{"formula": "Ge₄SSe₇", "sg": "Pm, monoclinic", "xc": "PBEsol+D3(BJ)", "remark": "doubtful: it includes the strain energy of another functional's geometry", "ΔH_f [eV atom⁻¹]": -0.19}
{"formula": "ScAuGe", "sg": "P63mc", "xc": "DFT (PBE)", "ΔH_f [eV atom⁻¹]": -0.73}
{"formula": "In₂GaN₂Sb", "sg": "Imm2, orthorhombic", "xc": "r2SCAN meta-GGA", "ΔH_f [eV atom⁻¹]": -0.03}
{"formula": "YTaO4", "sg": "Cmmm", "xc": "MACE-MPA-0 (machine-learned potential)", "ΔH_f [eV atom⁻¹]": -3.32, "expt.": "YTaO4 (M' monoclinic, P2/c): formation enthalpy = -2067 kJ/mol (powder, 298 K, oxide melt solution calorimetry with literature oxide enthalpies)"}
{"formula": "Ba₂TiNbO₆", "sg": "P4/mmm, tetragonal", "xc": "DFT (PBE)", "remark": "doubtful: it includes the strain energy of another functional's geometry", "ΔH_f [eV atom⁻¹]": -3.09}
{"formula": "MoReSe₄", "sg": "P6̄m2, hexagonal", "xc": "DFT (PBE)", "remark": "doubtful: it includes the strain energy of another functional's geometry", "ΔH_f [eV atom⁻¹]": -0.32}
{"formula": "TiO2(B)", "sg": "C2/m", "xc": "AM05", "remark": "doubtful: it includes the strain energy of another functional's geometry", "ΔH_f [eV atom⁻¹]": -3.05, "expt.": "TiO2 (phase not stated): formation enthalpy = -944 kJ/mol, or -3.261 eV/atom (298 K)"}
{"formula": "RbScCuN2", "sg": "P-4m2", "xc": "SevenNet-0 (machine-learned potential)", "ΔH_f [eV atom⁻¹]": -0.40}